OFR2 predicts that a tantalum-on-thorium substitution in Rb2Li2ThO4 in C2/m (x_Ta = 25%) has a largest spin moment on one atom of 0.270 μB. r2SCAN meta-GGA gives ZnV2O4 in R3m a largest spin moment on one atom of 1.643 μB. In the lab, ZnV2O4 (phase not stated) shows an ordered moment of 0.8 μB (for V, 4.2 K). mBEEF gives LiLa2FeO6 in R-3 (remark: not the ground state) a largest spin moment on one atom of 2.429 μB. HSE06 hybrid DFT predicts that a (010)-oriented film of Ca2VO4 (thickness t ≈ 14 Å (ordered-cell indices), Sr substitution at the outermost Ca sites) has a largest spin moment on one atom of 0.854 μB. TASK gives HoOH in F-43m a largest spin moment on one atom of 3.867 μB. TASK predicts that a MoO2(110) slab in Fm-3m (8.7 Å thick film) has a largest spin moment on one atom of 1.955 μB. DFT-LDA predicts that Cd4Sn8Zn4O15N in Cm (remark: doubtful) has a largest spin moment on one atom of 0.000 μB. r2SCAN+rVV10 predicts that a neutral O interstitial in NaFeAlH6 in P312 (72-atom cell) (remark: doubtful: the cell's symmetry or starting geometry may have kept it from a lower structure) has a largest spin moment on one atom of 0.293 μB. LDA+U predicts that YbMnSb2 in P4/nmm (remark: 4f levels left out; 4f moments left out) has a largest spin moment on one atom of 4.102 μB. Experimentally, YbMnSb2 (orthorhombic Pnma) has an ordered moment of 3.17 μB (single crystal, for Mn, single-crystal neutron diffraction). vdW-DF2 predicts that a neutral vacant hydrogen site in a sheet of YHBrI (36-site supercell) (remark: doubtful: differences from other cells or methods may come from unequal k-meshes, smearings or other settings) has a largest spin moment on one atom of 0.172 μB. PBEsol0 gives a neutral vacant gallium site (site 2 of 4) in InGa4AsSb4 in Cm (30-site supercell) a largest spin moment on one atom of 0.155 μB. r2SCAN+D3(BJ)-ATM gives a K2VBr6(001) slab in C2/m (17.8 Å thick film) a largest spin moment on one atom of 1.084 μB. PBEsol+U gives a 1T-Li2NiO2(0001) slab (4.9 Å thick film) a largest spin moment on one atom of 1.686 μB. r2SCAN meta-GGA predicts that SrRuOsO6 in P312 (remark: doubtful: the run may have ended in a false, metastable or unconverged electronic or spin state) has a largest spin moment on one atom of 0.000 μB. HSE06 hybrid DFT gives Ag2CoSn3Se8 in R-3m a largest spin moment on one atom of 1.319 μB. TASK gives Ac2MnO2Se2 in P-1 a largest spin moment on one atom of 4.544 μB.